Q: What does DFT-r2SCAN give for cubic ZrW₂O₈ (space group P2₁3)?
A: The mean atomic volume is 17.8 Å^3/atom.
In experiments on it, the volume is 17.44 Å³/atom (diffraction).

Q: What does DFT-PBEsol give for Ba₂InSbSe₅ (space group Cmc2₁)?
A: The mean atomic volume is 29.1 Å^3/atom.
In experiments on Ba2InSbSe5 (Cmc21), the volume is 29.56 Å³/atom (153 K, diffraction).

Task: estimate the LAK result for B2 PdAl (space group Pm-3m).
Answer: mean atomic volume 14.7 Å^3/atom

Task: estimate the r2SCAN+rVV10 result for skutterudite RhAs₃.
Answer: mean atomic volume 19.0 Å^3/atom
In experiments on it, the volume is 18.86 Å³/atom (diffraction).

Task: estimate the BEEF-vdW result for full-Heusler Ni2HfSn (space group Fm-3m).
Answer: mean atomic volume 15.7 Å^3/atom
Experimentally, Ni2HfSn (Fm-3m) has a volume of 15.19 Å³/atom (diffraction).

Task: estimate the r2SCAN+D3 result for HoIr2 (space group Fd-3m).
Answer: mean atomic volume 17.4 Å^3/atom
As measured, it has a volume of 17.51 Å³/atom (diffraction).

Task: estimate the r2SCAN+D3 result for Ni2ZrSn (space group Fm-3m).
Answer: mean atomic volume 15.1 Å^3/atom
Experimentally, Ni2ZrSn (Fm-3m) has a volume of 15.45 Å³/atom (diffraction).

Task: estimate the RPBE result for La₂Hf₂O₇ pyrochlore.
Answer: mean atomic volume 14.8 Å^3/atom

Q: What does LAK give for cubic perovskite CsCaCl₃?
A: The mean atomic volume is 31.4 Å^3/atom.

Q: What does revTPSS give for rock-salt YN?
A: The mean atomic volume is 14.7 Å^3/atom.
In experiments on it, the volume is 14.50 Å³/atom (diffraction).

Task: estimate the optB86b-vdW result for NH4Cl (space group P-43m).
Answer: mean atomic volume 9.2 Å^3/atom

Task: estimate the BEEF-vdW result for full-Heusler LiPd₂Ge.
Answer: mean atomic volume 14.4 Å^3/atom

Task: estimate the r2SCAN+D4 result for PdSe (space group P4₂/mbc).
Answer: mean atomic volume 19.9 Å^3/atom
Experimentally, it has a volume of 19.50 Å³/atom (153 K, diffraction).

Q: What does MS2 give for BaCuSF (space group P4/nmm)?
A: The mean atomic volume is 18.8 Å^3/atom.

Task: estimate the PBE0 result for Li(H₂SeO₃)(HSeO₃) (space group Pc).
Answer: mean atomic volume 11.5 Å^3/atom
In experiments on Li(H2SeO3)(HSeO3) (Pc), the volume is 10.77 Å³/atom (diffraction).

Task: estimate the HSEsol result for A15 Nb₃Ir.
Answer: mean atomic volume 16.6 Å^3/atom
Experimentally, Nb3Ir (Pm-3n) has a volume of 16.92 Å³/atom (diffraction).

Task: estimate the r2SCAN+D3 result for hcp Hf (space group P63/mmc).
Answer: mean atomic volume 22.0 Å^3/atom
Measurements on Hf (P63/mmc) find a volume of 22.38 Å³/atom (diffraction).

Task: estimate the DFT-HSE06 result for rock-salt NbC (space group Fm3̄m).
Answer: mean atomic volume 11.0 Å^3/atom
As measured, it has a volume of 11.16 Å³/atom (diffraction).

Task: estimate the DFT-r2SCAN result for TbScO3 (space group Pnma).
Answer: mean atomic volume 12.3 Å^3/atom
When TbScO3 (Pnma) is measured, the volume is 12.39 Å³/atom (diffraction).

Q: What does DFT-HSE06 give for beta-LiAl (space group Fd-3m)?
A: The mean atomic volume is 15.8 Å^3/atom.

Q: What does MS2 give for alunite (KAl₃(SO₄)₂(OH)₆)?
A: The mean atomic volume is 9.4 Å^3/atom.
When it is measured, the volume is 9.32 Å³/atom (diffraction).

Q: What does DFT-r2SCAN give for D023 HfAl₃?
A: The mean atomic volume is 16.9 Å^3/atom.

Task: estimate the DFT-r2SCAN result for TaNi3 (space group P21/m).
Answer: mean atomic volume 12.0 Å^3/atom
Measurements on TaNi3 (Pmmn) find a volume of 12.22 Å³/atom (diffraction).

Q: What does vdW-DF-cx give for Li₂SO₄·H₂O (space group P2₁)?
A: The mean atomic volume is 10.5 Å^3/atom.
When it is measured, the volume is 10.33 Å³/atom (diffraction).

Task: estimate the DFT-PBE result for Eu₃Fe₅O₁₂ (space group Ia3̄d).
Answer: mean atomic volume 12.3 Å^3/atom
Experiment gives it a volume of 12.20 Å³/atom (diffraction).

Task: estimate the DFT (LDA) result for YMnO3 (space group P63cm).
Answer: mean atomic volume 11.7 Å^3/atom
As measured, YMnO3 (P63cm) has a volume of 12.41 Å³/atom (293 K, diffraction).

Q: What does DFT-r2SCAN give for YNiC₂ (space group Amm2)?
A: The mean atomic volume is 12.1 Å^3/atom.

Q: What does vdW-DF2 give for Mn₅Si₃O₁₂ garnet?
A: The mean atomic volume is 11.1 Å^3/atom.
Experiment gives it a volume of 10.40 Å³/atom (diffraction).

Task: estimate the vdW-DF-cx result for akermanite Ca₂MgSi₂O₇.
Answer: mean atomic volume 12.8 Å^3/atom
Experimentally, it has a volume of 12.81 Å³/atom (diffraction).

Task: estimate the PBE+D3 result for La₂Zr₂O₇ pyrochlore.
Answer: mean atomic volume 14.3 Å^3/atom
Measurements on it find a volume of 14.26 Å³/atom (diffraction).

Q: What does DFT-HSE06 give for rock-salt LaN (space group Fm3̄m)?
A: The mean atomic volume is 18.5 Å^3/atom.
Experiment gives LaN (Fm-3m) a volume of 18.30 Å³/atom (diffraction).

Task: estimate the rev-vdW-DF2 result for rock-salt ThN.
Answer: mean atomic volume 17.1 Å^3/atom
Measurements on it find a volume of 17.01 Å³/atom (diffraction).